Computed values

Calculations on Ni5Al3 (Cmmm, no. 65) with HISS yield a computed electronic band gap of 0.00 eV.

With r2SCAN+D3(BJ), we obtain for a sheet of ZrSn2S2Se4 (Cm, no. 8) (number of layers: 1) (remark: doubtful) an EA of 5.60 eV.

Calculations on an Y3RhPd2Sn3(10-10) slab (P-62m, no. 189) (film 13.0 angstroms in thickness) with mBEEF (remark: doubtful: it includes the strain energy of another functional's geometry) yield a surface formation energy of 1.31 J/m².

Calculations on a Pb-on-Mo substitution (Pb_Mo) in wolframite-type magnesium molybdate (1-in-4 replacement) with GW (G₀W₀@r2SCAN) yield a computed largest eigenvalue gap in the neighborhood of the Fermi level of 2.061 eV and a computed energy of the lowest unoccupied state relative to the highest occupied state of 1.450 eV. When MgMoO4 (C2/m) is measured, the optical gap is 4.97 eV (the energy at which the edge's Urbach tails converge, from 100 to 500 K, by optical absorption, on a single crystal).

Calculations on a neutral vacancy on the Ru sublattice (V_Ru) in Mo2RuNiSi2 (R3m, no. 160) (cell size N_atoms = 24) with r²SCAN yield a DOS within ~0.4 eV of E_F of 0.631 states/eV per atom, a spin polarization near the Fermi level of 29.43 %, a net μ_spin per cell of 3.43 Bohr magnetons and a largest single-site spin moment (m_max) of 0.580 Bohr magnetons.

With r2SCAN+D3(BJ), we obtain for Ba3Pb5O8 (I4mm, no. 107) a ΔH_f of -1.85 eV per atom.

With OFR2, we obtain for the (010) surface of TiRu3Al2 (Cmmm) (12.7 Å film) a vacuum work function of 4.66 eV.

Calculations on a Ti-on-W substitution (Ti_W) in 2H-tungsten telluride (Ti doping level: 5.56%) with PBE0 (remark: doubtful) yield a computed largest eigenvalue gap in the neighborhood of the Fermi level of 0.972 eV, a computed energy of the lowest unoccupied state relative to the highest occupied state of 0.972 eV and a net μ_spin per cell of 2 Bohr magnetons. Experimentally, WTe2 (1T' monolayer, Pmn21) has a band gap of 0.06 eV (monolayer, film, ARPES).